Compound & Symmetry & Case & Theory & Remark & Result & measured \\
\hline
Al & Fm-3m & - & DFT (PBE) & - & density of states N(E) averaged over approximately E$_F$ ± 0.2 eV 0.389 states/eV per atom; Fermi-surface average of v$_F$ 14.96 10⁵ m/s & - \\
NaMoO$_2$ (11$\bar{2}$0) surface & R$\bar{3}$m, rhombohedral & 4.2 Å thin film & PET-OMAD-S (machine-learned potential) & - & specific surface energy 1.16 J/m² & - \\
ordered InP$_{0.8}$As$_{0.2}$ & R3m, rhombohedral & - & SevenNet-l3i5 (machine-learned potential) & - & formation energy per atom -0.22 eV/atom & - \\
xenotime-type LuPO$_4$ & - & - & DFT (r2SCAN) & - & calculated smallest valence-to-conduction band gap at the same k-point 6.854 eV & optical gap = 8.6 eV (host exciton creation energy) \\
Cu2WS2Se2 & Fmm2 & sheet, 2 layers & PBE+D3(BJ) & doubtful & ionization potential (IP) 5.05 eV & - \\
Ti & - & (0001) film, about 9 Å thick, with Ta for the outermost Ti & DFT (PBEsol) & - & WF 5.05 eV & - \\
Sn$_2$SiGeO$_8$ & P1, triclinic & - & DFT (PBE) & - & cell volume per atom 19.9 Å3/atom & - \\
HfNI & - & neutral V$_\text{N}$ in a sheet, -2% in-plane biaxial strain, 24-atom supercell, referenced to the pure elements & DFT (PBEsol) & - & E$_{form}$ 3.60 eV & - \\
HfGeO$_4$ & Cmmm, orthorhombic & - & RPBE & - & calculated electronic band gap 1.57 eV & - \\
VNbSe2S2 & P3m1 & As substituting for Se (next to 3 Nb), 1 in 8 & PET-OMat-S (machine-learned potential) & doubtful: it includes the strain energy of another functional's geometry & substitution energy 1.13 eV & - \\
YInSc$_4$N$_6$ & Cmmm, orthorhombic & neutral V$_\text{N}$ (site 1 of 4), 24-atom supercell, elemental reference states & DFT (PBEsol) & doubtful: it includes the strain energy of another functional's geometry & E$_{form}$ 1.92 eV & - \\
YGa$_4$AlN$_6$ & Cm, monoclinic & - & DFT (r2SCAN) & - & a 5.685 Å; unit-cell parameter b 9.838 Å; lattice parameter c 5.214 Å & - \\